Computed values

We ran Eliashberg theory (on r2SCAN's linear response, with PBEsol's spin-orbit correction) on the Ta-Zn compound TaZn₂ (No. 194) and found that its electronic heat capacity coefficient calculated with r2SCAN, after any correction for spin-orbit interaction is 2.81 mJ/(mol K²), its anisotropic Eliashberg Tc with the r2SCAN functional (incl. SOC correction, if any) is 0.0 K, its λ is 0.20, its r2SCAN superconducting transition temperature from isotropic Eliashberg theory including any spin-orbit correction is 0.0 K, its λ⟨ω²⟩ (r2SCAN, with any SOC correction) is 58 meV² and its logarithmically averaged phonon energy ħω_log is 16.1 meV. When Ca3MoO6 (R-3) is calculated with a calculation of effective masses (r2SCAN on HSE06's structure, without spin-orbit coupling), the separation ΔE between the top valence band and the next lower band at the hole band edge is 0.14 eV. We ran PBEsol, with HSE06's band energies on BeCdSn2P4 (I-4) and found that its μ(m*_DOS/m_0)^(3/2) for holes is 110 cm²/(V s) and its in-plane hole mobility (ab plane of a tetragonal, trigonal or hexagonal crystal) is 370 cm²/(V s). We ran HSE06 on InSiS3 (P-31m) and found that its E_f is -0.67 eV atom⁻¹. We ran r2SCAN on vanadium boride (VB₃) (No. 12) and found that its logarithmic average phonon frequency ω_log in r2SCAN is 54.1 meV and its electron–phonon coupling constant times mean square phonon energy in r2SCAN is 880 meV². When the Ba-Mg-Zn compound BaMg₃Zn₂ (No. 191) is calculated with r2SCAN, the shear modulus G is 20 GPa and the elastic modulus is 50 GPa. When the (10-12) surface plane of scandium gold germanide (ScAuGe) (No. 186) is calculated with r2SCAN, the surface formation energy is 1.26 J m⁻². When Gd2Sn2O7 (Fd-3m) is calculated with r2SCAN, the largest site-resolved magnetic moment is 6.85 μ_B, the μ_0M_s is 0.00 T and the FM stabilisation energy against the most favourable competing order is -3 meV per magnetic atom. Experiment gives it an ordered moment of 6 μB (pyrochlore, for Gd, 0.1 K, powder neutron diffraction).